Simulation summary

K2Cs2OCl2 in I4/mmm was studied in r2SCAN, where its ΔHf equals -1.79 eV atom⁻¹.
barium strontium sulfide (Ba2SrS3) in Immm was studied in PET-OMAD-S (machine-learned potential), where its ΔHf equals -2.13 eV atom⁻¹.
Within r2SCAN, Pt3Se2 in R32 is found to have a ΔHf of -0.10 eV atom⁻¹.
Within HSE06, P2Te2O7 in C2/m is found to have a ΔHf of -1.02 eV atom⁻¹.
Al3SiCN3 in Pm was studied in r²SCAN+D4 (remark: doubtful: it includes the strain energy of another functional's geometry), where its ΔHf equals -1.35 eV atom⁻¹.
Within BEEF-vdW, RbP3 in I4/mcm is found to have a ΔHf of 0.00 eV atom⁻¹.
Within r2SCAN, beryllium tin zinc selenide (Be2SnZn2Se5) in Imm2 is found to have a ΔHf of -0.69 eV atom⁻¹.
Experiment gives RbWF6 (phase not stated) a formation enthalpy of -2236 kJ/mol, or -2.897 eV/atom (single crystal). rubidium tungsten fluoride (RbWF6) in R-3 was studied in PBEsol (remark: doubtful: the cells may be in different spin or electronic states, so their differences needn't come from the stated change), where its ΔHf equals -2.70 eV atom⁻¹.
As measured, Bi2S3 (Pnma) has a formation enthalpy of -143.1 kJ/mol (298 K, tabulated standard enthalpy of formation). Bi2S3 in C2/c was studied in rVV10, where its ΔHf equals -0.46 eV atom⁻¹.
Zr2TiHfS2Se6 in P1 was studied in rVV10, where its ΔHf equals -1.33 eV atom⁻¹.
LiSnGaF6 in P312 was studied in LAK (remark: doubtful: it includes the strain energy of another functional's geometry), where its ΔHf equals -2.93 eV atom⁻¹.
rubidium potassium yttrium iodide (RbK2YI6) in R-3 was studied in HSE06, where its ΔHf equals -1.71 eV atom⁻¹.